Calculated properties

HSE run on Ga13P2 [R-3m] finished: computed electronic band gap = 0.0 eV
GW (G0W0 from r2SCAN) run on MoW3O12 [I4mm] finished: computed electronic band gap = 1.1 eV
GGA-PBEsol run on Au3AgPd4V4 [C2] (remark: doubtful) finished: computed electronic band gap = 0.0 eV
PBEsol+DMFT run on NiCo7Cu2 [P3m1], at 20 GPa finished: computed electronic band gap = 0.0 eV
B3PW91 run on HfSi5N8 [I-4], +2% biaxial strain in the (001) plane finished: computed electronic band gap = 5.1 eV
HSE run on Al4PAsSb2 [Cm], +1.5% uniaxial strain along [001] finished: computed electronic band gap = 1.5 eV
HSE run on thortveitite-type Mg2As2O7, +2% uniaxial strain along [010], other dimensions held finished: computed electronic band gap = 5.3 eV
GGA-PBEsol run on In2Pt2Mg3 [R-3m], on the lattice of Mg3Ni2In2 finished: computed electronic band gap = 0.0 eV
mTASK run on Cs6OTe2 [P-3m1], at 0.5 GPa finished: computed electronic band gap = 4.6 eV
N12-SX run on SbPOCl8 [Pnma] finished: computed electronic band gap = 3.3 eV
LDA run on C18H12N2O2 [C2], at 6 GPa finished: computed electronic band gap = 2.6 eV
LDA run on RhPbRbF6 [F-43m], at 4 GPa finished: computed electronic band gap = 1.9 eV
OFR2 run on SnNbHfS6 [R3] finished: computed electronic band gap = 0.0 eV
r2SCAN50 run on Al2InScN4 [Cmmm], at 6 GPa finished: computed electronic band gap = 6.5 eV
r2SCAN+rVV10 run on MnGe [P6/mmm], spins ferromagnetic finished: computed electronic band gap = 0.0 eV [experiment: MnGe (P213): band gap = 0 eV (a metal, no gap)]
PBE0-1/3 run on Ge2H2Cl4 [P2_1/c] finished: computed electronic band gap = 6.8 eV
HSE run on Ti2S [P6_3/mmc], on the lattice of Ti2Se finished: computed electronic band gap = 0.0 eV [experiment: unstrained Ti2S (Pnnm): band gap = 0 eV (metallic, no gap)]
MS2 run on Ir3Ca2As4 [P4mm], -1.5% uniaxial strain along [001] finished: computed electronic band gap = 0.0 eV
GGA-PBEsol run on PdCo4Sc5 [P4/mmm], -2% biaxial strain in the (001) plane finished: computed electronic band gap = 0.0 eV
HSE06+D3 run on GaSF [P3m1], at 1 GPa finished: computed electronic band gap = 4.6 eV
SCAN run on Ca2Sr2SiGe [P-4m2], at 1.5 GPa finished: computed electronic band gap = 0.6 eV
r2SCANh run on Cd3Zn3S2Te4 [P3m1] finished: computed electronic band gap = 0.9 eV
WC run on SnAgGe2Te4 [P2/m], +1.5% uniaxial strain along [010] finished: computed electronic band gap = 0.0 eV
HSE run on Cd2Cu3AsO6 [C2/m] finished: computed electronic band gap = 1.5 eV